Calculated properties

| Formula | Symmetry | Case | Method | Result | experiment |
|---|---|---|---|---|---|
| Al8As7Sb | Pm | +2.4% uniaxial strain along [010], other dimensions held | DFT (LDA) | electron band mass 0.13 m0 | - |
| GeSi5 | Pmma, #51 | uniaxially strained by -0.8% along [010] | HSE06@PBE | computed E_g (direct) 1.202 eV | - |
| ordered W0.4Mo0.6 | Fmmm, #69 | - | DFT (PBEsol) | lowest zone-center optical phonon frequency (negative if imaginary) 87.30 cm⁻¹ | - |
| lanthanum zirconium silicide LaZr3Si4 | Pm, #6 | biaxially strained by -2.25% in the (001) plane | DFT (r2SCAN) | unit-cell parameter a 5.388 Å; b lattice parameter 3.731 Å; c lattice constant 7.628 Å; density 5.686 g cm⁻³; average nearest-neighbor distance ⟨d_NN⟩ 2.607 Å; shortest Si–X distance (X in the first shell) 2.425 Å | - |
| K2HfCl6 | Fm-3m | - | DFT (PBE) | density 2.917 g cm⁻³; average nearest-neighbor distance ⟨d_NN⟩ 2.714 Å; unit-cell parameter a 10.22 Å; average of the 12 shortest interatomic distances from the K site 3.616 Å | a = 10.036 Å (K2PtCl6 type) |
| KLiH2S2 | P-4m2 | - | DFT (PBEsol) | electron band mass 0.48 m0 | - |
| ThGa2 intermetallic | I41/amd, #141 | +1.6% (001) biaxial strain, out-of-plane dimension fixed | MACE-MPA-0 (machine-learned potential) | strain energy per atom 8.051 meV per atom; average in-plane stress (tensile positive) 3.465 GPa | - |
| rock-salt YN | Fm-3m | - | GW (G₀W₀@LDA) | computed E_g (direct) 1.265 eV | smallest direct gap = 1.45 eV (powder, optical absorption edge) |